compound, space group, system, measured, functional, mean atomic volume [Å3/atom]
LuEu2Rh2Si3, Cmcm, -, -, PBE+U, 21.3
cubic perovskite calcium titanate, -, -, CaTiO3 (Pnma): volume 11.18 Å³/atom (diffraction), PBEsol, 11.4
In3GaAl2Sb6, No. 156, -1.5% biaxial strain in the (11-20) plane, -, PBEsol, 31.0
Ga4PAs2Sb, No. 25, -, -, PET-OMat-S (machine-learned potential), 24.5